DFT results

| Compound | Space group | Case | Theory | Remark | Theoretical Eg^dir [eV] | lab value |
|---|---|---|---|---|---|---|
| HgCl2 | Pnma | structure from r2SCAN with the rVV10 vdW correction | DD-RSH-CAM with spin-orbit coupling | - | 5.53 | band gap = 4.4 eV |
| K2CuIn3Se6 | C2/c | - | rev-vdW-DF2 | - | 0.63 | - |
| defect chalcopyrite HgGa2S4 | - | at the r²SCAN equilibrium geometry | r²SCANh | - | 2.64 | smallest direct gap = 2.84 eV |
| MgS | F-43m | - | r²SCAN0 | - | 5.64 | - |
| CsOH | Cmc2_1 | - | optB88-vdW | - | 3.89 | - |
| RbBa2P5O15 | Pc | at the r²SCAN equilibrium geometry | G0W0 from r²SCAN, plus r²SCAN's shift by spin-orbit coupling | - | 8.81 | - |
| vacancy-ordered double perovskite Rb2TeBr6 | - | - | HSEsol | - | 2.79 | - |
| cubic NiO | - | structure from r2SCAN with a Hubbard U correction | r²SCAN0 | - | 6.46 | NiO (R-3m): band gap = 4.0 eV (powder, O K-edge x-ray emission and absorption) |
| Na2W2O7 | Cmce | - | r²SCAN+D3 | - | 4.36 | - |
| CaFeSi2O6 | C2/c | - | LDA | - | 0.09 | - |
| Cs3Sb2Br9 | P-3m1 | structure from r2SCAN with the rVV10 vdW correction | HLE17 | - | 2.38 | optical gap = 2.3 eV (trigonal) |
| Ba3Tb2P4S16 | Pbcn | - | r²SCAN | 4f levels left out | 2.75 | - |
| FeSi-type OsSi | P2_13 | at the r²SCAN equilibrium geometry | r²SCANh | - | 1.15 | band gap = 0.34 eV (direct) |
| red lead (Pb3O4) | - | at the r²SCAN equilibrium geometry | QSGW with the vertex | - | 3.02 | - |
| Tl2Hg3Se4 | C2/c | structure from r2SCAN with the rVV10 vdW correction | G0W0 from r²SCAN, plus r²SCAN's shift by spin-orbit coupling | - | 1.97 | optical gap = 1.57 eV (at an unstated temperature) |
| Rb2Zn3(SeO3)4 | P2_1/c | - | HSEsol | - | 5.69 | - |